1. Hf2Ti3N5 [I4/mmm], +0.75% uniaxial strain along [100]: PET-MAD-S 1.6 (machine-learned potential) energy relative to the unstrained cell 0.593 meV/atom, uniaxial stress, positive in tension 2.379 GPa
2. Mg4LaCo [P-62m]: PBE largest spin moment on one atom 0.200 μB
3. Ta2Al3 [P4/m], on the lattice of Ta2Ga3: PBEsol bulk modulus 161 GPa
4. Ga6P5As [P3m1], +6.75% shear strain between [0001] and [1-100]: PBEsol lowest optical phonon at the zone centre (negative if imaginary) 43.57 cm⁻¹
5. MgSeO4 [Cmcm], on the lattice of MgSO4: PBEsol mean electron mass 0.52 m_e
6. SrTiO3 [P6_3/mmc]: HSE06 computed band gap 3.30 eV; vs experiment: SrTiO3 (perovskite): band gap 3.2 eV (approximate value)
7. GaInAs2 [P4/mmm]: LDA+SOC density of states within about 0.2 eV of the Fermi level 0.385 states/eV per atom, mean Fermi velocity 8.932 10⁵ m/s
8. TaNbAsP [Imm2]: PBE energy of formation -0.80 eV/atom
9. BiSbSe3 [R3m], -0.5% biaxial strain in the (0001) plane: revTPSS computed band gap 0.00 eV
10. SrSnSe3 [P6_3/mmc]: PBEsol energy of formation -0.81 eV/atom
11. BaSrHf2O6 [Fm-3m], -3% biaxial strain in the (001) plane: PBEsol computed band gap 3.64 eV
12. CoNi3Si8 [Pm-3m], -0.5% biaxial strain in the (111) plane: GFN1-xTB (tight binding) volume 14.5 Å³/atom
13. Li2AgVO4 [P-6m2]: PBEsol volume 12.0 Å³/atom
14. LuTaO4 [P-4m2], at 12 GPa: PBE volume 10.7 Å³/atom; vs experiment: LuTaO4 (P2/c) at ambient pressure: volume 11.92 Å³/atom (diffraction)
15. MgZnGe2O6 [R3], on the lattice of MgZnSn2O6: GW (G0W0 from PBE) computed smallest direct gap 3.528 eV
16. CdZnGe2O6 [R3]: PBE (remark: doubtful) hole mass (harmonic mean over directions) 2.542 m_e
17. NbCu [P63/mmc]: PBEsol (remark: doubtful) density of states within about 0.2 eV of the Fermi level 0.603 states/eV per atom
18. As3InO4Se2 [Amm2]: PBEsol energy of formation -0.76 eV/atom
19. Ti2CN [R-3m], +4.5% uniaxial strain along [1-100]: PET-MAD-S 1.6 (machine-learned potential) energy relative to the unstrained cell 24.72 meV/atom, uniaxial stress, positive in tension 17.82 GPa
20. WNbO4 [Cmmm]: PBEsol lowest optical phonon at the zone centre (negative if imaginary) 127.3 cm⁻¹
21. Ge2HfN4 [Cc], +1% biaxial strain in the (100) plane: PBEsol lattice constant a 6.406 Å, lattice constant b 10.01 Å, lattice constant c 5.907 Å, density 7.600 g/cm³, mean distance to the nearest neighbour 1.863 Å, shortest distance from N to its first shell of neighbours 1.791 Å
22. MgCl2 [P4_2/mnm], -1% biaxial strain in the (001) plane: PBEsol+D3 mean electron mass 0.36 m_e
23. GaAl2Sb3 [I-4m2]: r2SCAN mean electron mass 0.11 m_e
24. 1T-NbSe2: optB88-vdW (remark: without LO-TO splitting) top optical phonon 298 cm-1
25. Si3C [R3m], -3% uniaxial strain along [0001]: PBE density of states within about 0.2 eV of the Fermi level 0.162 states/eV per atom, mean Fermi velocity 5.615 10⁵ m/s, uniaxial stress, positive in tension -8.033 GPa
26. HfZrSe4 [P-4m2], at 3 GPa: PBEsol volume 22.4 Å³/atom
27. Ge2SSe [Amm2]: HSE06@PBE computed smallest direct gap 1.329 eV; vs experiment: Ge2SSe (alloy, Pnma): smallest direct gap 1.38 eV (polarised absorption and photoreflectance)
28. Tl6TeO6 [R-3], +0.75% uniaxial strain along [1-100]: PBE energy relative to the unstrained cell 0.022 meV/atom, uniaxial stress, positive in tension 0.076 GPa
29. Ba2Ti2Se3Te3 [P-6m2], at 2 GPa: PBE computed band gap 0.00 eV
30. VCrMo4N6 [P3m1]: PET-OMat-S (machine-learned potential) shear modulus (Hill average) 208.6 GPa, Young's modulus (Hill average) 512.5 GPa, elastic constant C11 493.8 GPa, elastic constant C12 153.9 GPa, elastic constant C13 222.6 GPa, elastic constant C33 719.5 GPa
31. Si2GeSn [Cm], -3.6% uniaxial strain along [100]: RPBE+SOC density of states within about 0.4 eV of the Fermi level 0.124 states/eV per atom
32. ZnSiO3 [Ibam], +2% biaxial strain in the (100) plane: PBEsol volume 14.1 Å³/atom; vs experiment: unstrained ZnSiO3 (C2/c): volume 11.05 Å³/atom (diffraction)